We ran DFT-PBEsol on a sheet of MoSSe (+1% biaxial strain in its plane) and found that its theoretical band gap Eg is 1.52 eV. When Hf2Zr2N3 [R3m] (+1.6% biaxial strain in the (0001) plane, other dimensions held) is calculated with PET-OMat-S (machine-learned potential), the energy relative to the unstrained structure is 10.23 meV/atom and the average in-plane stress (tensile positive) is 7.223 GPa. When Co2Ga2SiO8 [No. 12] is calculated with DFT-r2SCAN, the largest single-site spin moment (m_max) is 0.000 Bohr magnetons. When zinc-blende gallium phosphide [No. 216] ((110) in-plane biaxial strain of +2%) is calculated with PET-OMAD-S (machine-learned potential), the min. optical phonon freq. at Γ (imag. as negative) is 329.1 cm-1. When Li2BiNbO6 [P4/m] is calculated with DFT-PBE (remark: doubtful: it includes the strain energy of another functional's geometry), the ΔEf is -1.66 eV/atom. When orthorhombic tridymite (silica) [No. 20] is calculated with WC, the theoretical band gap Eg is 5.67 eV. As measured, SiO2 (α-quartz, P3121) has a band gap of 8.9 eV. We ran TPSS on BaMoS4 [I41/a] (-2% uniaxial strain along [001]) and found that its CBM effective mass is 1.25 m_0. We ran PW91 on hcp cobalt ((0001) in-plane biaxial strain of -1.6%) (remark: doubtful) and found that its mean Fermi velocity ⟨vF⟩ is 3.364 10⁵ m/s and its energy relative to the unstrained structure is 8.816 meV/atom. When rock-salt indium phosphide is calculated with DFT-PBEsol, the mass per unit volume is 5.951 g/cc, the mean NN distance is 2.730 angstrom, the unit cell dimension a is 5.459 angstrom and the avg. NN distance at the P site (6 neighbors) is 2.730 angstrom. In experiments on InP (cubic -43m, F-43m), the density is 4787 kg/m³. When MgZn2O3 [Imm2] is calculated with RPBE, the theoretical lowest direct bandgap is 1.659 eV. In experiments on MgZn2O3 (alloy, P63mc), the band gap is 3.99 eV (film, optical transmission). We ran DFT-PBE on Al4P2AsSb [No. 8] (uniaxial ε_[010] = +3%, ε⊥ = 0) and found that its hole eff. mass (directional harmonic avg.) is 0.240 m_0, its energy relative to the unstrained structure is 7.926 meV/atom and its uniaxial stress σ (positive in tension) is 3.534 GPa. When Ge4SnS3Te2 [I4mm] is calculated with DFT-HSE06, the theoretical band gap Eg is 0.00 eV. We ran SevenNet-0+D3(BJ) (machine-learned potential) on BaSrZrSnO6 [No. 216] and found that its atomic volume is 14.4 Å³ per atom. We ran DFT-PBE on ordered Ge0.2Si0.8C [No. 160] ((0001) in-plane biaxial strain of -1.5%) and found that its atomic volume is 10.5 Å³ per atom. We ran DFT-PBE on Ga4PAs2Sb [No. 38] and found that its maximum first-shell bond length around antimony is 2.623 angstrom. When Sn6PbSi3 [Cm] (on the lattice of Sn6GeSi3) is calculated with DFT-PBEsol, the density of electronic states g(E) within roughly 0.2 eV on either side of the Fermi level is 0.033 states/eV per atom. When zinc-blende cadmium telluride [No. 216] is calculated with DFT-r2SCAN, the hole eff. mass (directional harmonic avg.) is 0.206 m_0, the G_VRH is 14.03 GPa, the aggregate Young's modulus Y (VRH) is 37.73 GPa, the elastic stiffness c11 is 51.71 GPa and the elastic stiffness c12 is 35.04 GPa. In experiments on it, the hole mass is 0.63 m_e (zincblende, 300 K), the shear modulus is 13.9 GPa (polycrystal), the Young's modulus is 36.52 GPa (cubic), the C11 is 56.2 GPa (zinc blende, 77 K) and the C12 is 36.81 GPa (zincblende, 298 K). We ran GFN1-xTB (tight binding) on hexagonal-diamond germanium ((10-10) in-plane biaxial strain of +3.6%) and found that its atomic volume is 25.5 Å³ per atom. Measurements on unstrained Ge (Fd-3m) find a volume of 22.64 Å³/atom (298 K, diffraction). We ran DFT-PBEsol on AlInN2 [R-3m] (remark: without LO-TO splitting) and found that its highest phonon wavenumber at q = 0 (without LO–TO splitting) is 607 cm-1. We ran DFT-PBE on HoNi10Si2 [No. 129] and found that its ΔEf is -0.44 eV/atom. When ZnNb2Se6 [No. 136] is calculated with DFT-PBE, the atomic volume is 23.9 Å³ per atom. We ran PET-OMat-S (machine-learned potential) on IrCo [No. 194] ((0001) in-plane biaxial strain of +1.2%) (remark: not the ground state) and found that its energy relative to the unstrained structure is 5.801 meV/atom and its average in-plane stress (tensile positive) is 5.886 GPa. We ran DFT-PBE on Ta3Nb3Ru2C4 [No. 164] (+1% [1-100] uniaxial strain) and found that its unit cell dimension a is 3.149 angstrom, its unit cell dimension c is 18.53 angstrom, its mass per unit volume is 11.25 g/cc, its mean NN distance is 2.279 angstrom, its shortest Ru nearest-neighbour distance is 2.748 angstrom and its maximum first-shell bond length around ruthenium is 3.149 angstrom. When DyNiO3 [No. 62] is calculated with PBE+U, the atomic volume is 10.9 Å³ per atom.